{"formula": "Mn3Ge", "sg": "P6_3/mmc, #194", "measured": "Mn3Ge (D0_22, I4/mmm): saturation moment per atom = 0.23 μB (298 K, composition Mn3.4Ge)", "xc": "AM05", "net magnetic moment μ [μ_B/atom]": 1.09}
{"formula": "GeSi3O8", "sg": "Cmmm", "xc": "rigid-ion Morse (force field)", "softest optical mode frequency at q = 0 (negative if unstable) [cm-1]": 192.2}
{"formula": "TaVN2", "sg": "P-6m2, #187", "case": "+1% biaxial strain in the (0001) plane", "xc": "DFT-PBEsol", "calculated VBM–CBM gap [eV]": 0.00}
{"formula": "Mg2Zn2SSe3", "sg": "P3m1", "case": "-1% biaxial strain in the (0001) plane", "xc": "DFT-PBEsol", "strain energy per atom [meV per atom]": 1.664, "⟨σ_∥⟩ (tension positive) [GPa]": -1.078}
{"formula": "Ge2ZrSiO6", "sg": "Pmm2, #25", "case": "on the lattice of Ge2ZrTiO6", "xc": "DFT-PBEsol", "reciprocal of the direction-averaged inverse hole effective mass [m₀]": 0.690}
{"formula": "TiGe2S2O4", "sg": "P1, #1", "xc": "SevenNet-l3i5 (machine-learned potential)", "enthalpy of formation [eV atom⁻¹]": -1.49}
{"formula": "YIn2GaO6", "sg": "R3, #146", "case": "-2% uniaxial strain along [1-100]", "xc": "DFT-HSE06", "calculated VBM–CBM gap [eV]": 3.53}
{"formula": "KEuHfNbO6", "sg": "P4/nmm, #129", "xc": "DFT-PBEsol", "mass density [g/cm^3]": 7.002, "avg. NN distance r_NN [Å]": 2.163, "a [Å]": 5.727, "unit cell dimension c [Å]": 8.075}
{"formula": "Mg3S2Se", "sg": "P-3m1, #164", "case": "-2% biaxial strain in the (11-20) plane", "xc": "DFT-PBEsol", "calculated VBM–CBM gap [eV]": 1.89}
{"formula": "tetragonal rutile SnO2", "measured": "highest zone-centre phonon = 777 cm⁻¹ (rutile, single crystal, B2g mode)", "xc": "PET-MAD-S 1.6 (machine-learned potential)", "remark": "without LO-TO splitting", "highest optical phonon frequency at Γ [cm-1]": 760}
{"formula": "Al2Ta", "sg": "P6/mmm", "xc": "DFT-r2SCAN", "DOS within ~0.2 eV of E_F [states/eV per atom]": 0.637, "mean magnitude of the group velocity on the Fermi surface [10⁵ m/s]": 4.075}
{"formula": "Ba2ZnSO6", "sg": "Fm-3m, #225", "xc": "MACE-MPA-0 (machine-learned potential)", "remark": "doubtful: the cell is unstable against strain in DFT", "single-crystal elastic constant C11 [GPa]": 22.53, "single-crystal elastic constant C12 [GPa]": 159.5, "single-crystal elastic constant C44 [GPa]": 95.55}
{"formula": "Sc2AlN3", "sg": "P-3m1, #164", "case": "-1.2% uniaxial strain along [0001]", "xc": "DFT-PBE", "⟨ε_⊥⟩ [%]": 0.203}
{"formula": "TaWMo2Se8", "sg": "Pmm2, #25", "case": "+1% biaxial strain in the (010) plane", "xc": "PBE+D3(BJ)", "cell volume per atom [A^3/atom]": 20.4}
{"formula": "Pb2SnTiO6", "sg": "P4/mmm, #123", "xc": "DFT-PBEsol", "cell volume per atom [A^3/atom]": 12.8}
{"formula": "BiSbSe2Te", "sg": "R3m, #160", "xc": "PBE+D3(BJ)", "softest optical mode frequency at q = 0 (negative if unstable) [cm-1]": 50.09}
{"formula": "Al5InN6", "sg": "P-3m1", "case": "+3.6% shear strain between [1-100] and [0001]", "xc": "DFT-PBE", "calculated VBM–CBM gap [eV]": 2.98}
{"formula": "cubic BaZrO3", "sg": "Pm-3m", "case": "started as R3m", "measured": "smallest direct gap = 4.89 eV (cubic perovskite, UV-visible transmittance)", "xc": "GW (G0W0 from PBE)", "calculated minimum direct band gap [eV]": 4.821}
{"formula": "NbS", "sg": "P-6m2, #187", "xc": "DFT-PBEsol", "bulk modulus B [GPa]": 199}
{"formula": "PtPdF8", "sg": "C2, #5", "case": "+1% uniaxial strain along [100]", "xc": "DFT-PBEsol", "remark": "doubtful: the k-points may have missed a band edge, or a crossing of bands", "conduction-band effective mass [m₀]": 3.52}
{"formula": "Fe3Co4Ni5", "sg": "P2/m, #10", "case": "+1.5% shear strain between [001] and [010]", "xc": "DFT-PBEsol", "net magnetic moment μ [μ_B/atom]": 1.43}
{"formula": "Cs2RbI3", "sg": "I4/mmm", "xc": "GW (G0W0 from PBE)", "calculated VBM–CBM gap [eV]": 6.07}
{"formula": "shcherbinaite (V2O5)", "case": "-3.6% biaxial strain in the (001) plane", "measured": "unstrained V2O5 (Pmmn): volume = 12.65 Å³/atom (diffraction)", "xc": "MACE-MPA-0+D3(BJ) (machine-learned potential)", "cell volume per atom [A^3/atom]": 13.0}
{"formula": "Pt3TeSe5", "sg": "P3m1, #156", "xc": "DFT-PBE", "remark": "doubtful: it includes the strain energy of another functional's geometry", "enthalpy of formation [eV atom⁻¹]": -0.32}
{"formula": "ideal β-cristobalite SiO2", "case": "+1% biaxial strain in the (110) plane", "measured": "unstrained SiO2 (β-cristobalite, Fd-3m): density = 2.2 g/cm³ (high-temperature form)", "xc": "DFT-PBE", "mass density [g/cm^3]": 1.899, "avg. NN distance r_NN [Å]": 1.621, "d_min(Si–first shell) [Å]": 1.618, "first-shell Si bond distance (max.) [Å]": 1.625, "lattice strain perpendicular to the (110) planes [%]": -0.829}
{"formula": "Ag2I3", "sg": "R-3c", "xc": "DFT (LDA)", "remark": "doubtful: it relaxed to a cell whose proportions differ from the given one's by over 8%", "cell volume per atom [A^3/atom]": 28.8}
{"formula": "BaCaRu2O6", "sg": "P4/mmm, #123", "case": "at 10 GPa", "xc": "DFT-r2SCAN", "net magnetic moment μ [μ_B/atom]": 0.41}
{"formula": "GaTe", "case": "2D form, -1% biaxial strain in its plane", "xc": "DFT (LDA)", "conduction-band effective mass [m₀]": 0.32}
{"formula": "Mn9Co2ZnO16", "sg": "C2, #5", "xc": "DFT-r2SCAN", "net magnetic moment μ [μ_B/atom]": 0.04}
{"formula": "ordered NiGe0.5Si0.5", "sg": "P2_1, #4", "case": "+1% biaxial strain in the (001) plane", "xc": "DFT-PBEsol", "first-shell Si bond distance (max.) [Å]": 2.896, "lattice strain perpendicular to the (001) planes [%]": -1.385}
{"formula": "Co3Ni4Cu", "sg": "P4mm", "case": "-1% uniaxial strain along [100]", "xc": "PET-OMat-S (machine-learned potential)", "cell volume per atom [A^3/atom]": 10.9}
{"formula": "wurtzite MgS", "measured": "MgS (Fm-3m): volume = 17.61 Å³/atom (diffraction)", "xc": "PET-OMat-S+D3(BJ) (machine-learned potential)", "cell volume per atom [A^3/atom]": 22.2}